Simulation summary

the Ca-Y-Rh compound CaY₄Rh₅ (P4/mmm, #123) was studied in PBEsol, where its theoretical band gap equals 0.00 eV.

Within HSE06, O3-type sodium titanium disulfide(112̄0) (13.9 Å film) is found to have a theoretical band gap of 0.00 eV.

Pb₃Sn₂Se₂Te₃(100) (C2/m, #12) (19.1 Å film) was studied in HSE12, where its theoretical band gap equals 0.62 eV.

Within HSEsol+SOC, marcasite-type ruthenium dinitride is found to have a theoretical band gap of 0.00 eV.

The (110) facet of barium palladium germanide Ba₃Pd₂Ge₄ (C2/m, #12) (7.9 Å film) was studied in HSE06, where its theoretical band gap equals 0.00 eV.

The (100) facet of Fe-Co-Pt compound Fe₂CoPt (I4̄m2, #119) (7.2 Å film) was studied in BEEF-vdW, where its theoretical band gap equals 0.00 eV.

Within HSE06, the (001) facet of neptunium silicide NpSi (Cmcm, #63) (13.6 Å film) is found to have a theoretical band gap of 0.00 eV.

A slab cut parallel to the (100) plane of Sr-Mg-Pt-Ga compound SrMg₂PtGa (about 9 Å thick, with Si for the outermost Ga) was studied in HISS, where its theoretical band gap equals 0.00 eV.

NaGeSbTe3 (Cm) was studied in PBEsol, where its theoretical band gap equals 0.65 eV.

SnSe (tin selenide) (I4/m, #87) was studied in HSE06, where its theoretical band gap equals 1.70 eV. Experimentally, SnSe (orthorhombic GeSe-type, Pnma) has a band gap of 0.92 eV.

Within HSE06+D3(BJ), an ultrathin sheet of niobium titanium molybdenum sulfide NbTi₂Mo₂S₁₀ (Cm, #8) (1 layer) is found to have a theoretical band gap of 0.00 eV.

Within HSE12s, the (001) surface of GaP (P42/mnm) (7.7 Å film) is found to have a theoretical band gap of 2.20 eV. When bulk GaP (phase not stated) is measured, the band gap is 2.3 eV (indirect, approximate).

Within PBEsol+DMFT, the (101̄0) facet of Ni-Cu compound NiCu₂ (P3̄m1, #164) (10.8 Å film) is found to have a theoretical band gap of 0.00 eV.

Mg₂CdHgZn₂Te₆ (C2, #5) was studied in r2SCAN, where its theoretical band gap equals 1.42 eV.

Within HISS, the (110) surface of La2AsSe (P4/mmm) (9.1 Å film) is found to have a theoretical band gap of 0.00 eV.

Within HSE03+SOC, orthorhombic perovskite YGaO₃(001) (10.5 Å film) is found to have a theoretical band gap of 4.12 eV.

Within PBEsol, the (100) facet of Ti-Co compound TiCo₃ (I4/mmm, #139) (7.1 Å film) is found to have a theoretical band gap of 0.00 eV.

Within HSE06, zinc blende beryllium sulfide is found to have a theoretical band gap of 4.08 eV. In experiments on it, the band gap is 5.5 eV.

Within AM05, the V-Mo-Mn compound V₅MoMn₄ (P4/mmm, #123) is found to have a theoretical band gap of 0.00 eV.

Within MVS, CaIr2O6 (P-31m) is found to have a theoretical band gap of 0.00 eV.

The (110) facet of Fe-Pd-Ni compound FePdNi₄ (C2/m, #12) (6.4 Å film) was studied in PBEsol+DMFT, where its theoretical band gap equals 0.00 eV.

The (010) facet of zinc bismuth oxide ZnBi₂O₄ (C2/m, #12) (6.8 Å film) was studied in HSE06, where its theoretical band gap equals 3.44 eV.

Pb₃S₂Se(100) (Immm, #71) (6.3 Å film) was studied in LDA, where its theoretical band gap equals 0.00 eV.

Within HSE06, the (100) surface of MnCr2TaO8 (Cmmm) (9.5 Å film) (remark: not the ground state; doubtful) is found to have a theoretical band gap of 0.84 eV.

A slab cut parallel to the (112̄0) plane of Ir-Rh-Ni-Al compound IrRhNi₂Al₄ (about 8 Å thick ({110} on the underlying cubic axes), with Ag for the outermost Al) was studied in HSE06, where its theoretical band gap equals 0.00 eV.

The (110) facet of magnesium mercury selenide MgHgSe₂ (I4̄2d, #122) (8.5 Å film) was studied in HSE06, where its theoretical band gap equals 2.34 eV.

Pb₄SnS₄Se (I4mm, #107) was studied in WC, where its theoretical band gap equals 0.41 eV.

the barium lanthanum zirconium nitride BaLaZr₂N₅ (P4/mmm, #123) was studied in TASK, where its theoretical band gap equals 0.00 eV.

Within HSE06, the Tb-Ni-Al compound TbNiAl₂ (Cmcm, #63) is found to have a theoretical band gap of 0.00 eV.

Rb₅H₃Cl₂(100) (C2/m, #12) (6.2 Å film) was studied in HSE06, where its theoretical band gap equals 2.97 eV.

The (001) surface of Sc2IrO6 (P42/mnm) (9.3 Å film) was studied in HSE06, where its theoretical band gap equals 0.00 eV.

Within HSE06, Zn3CdGa2N2O4 (P1) is found to have a theoretical band gap of 2.20 eV.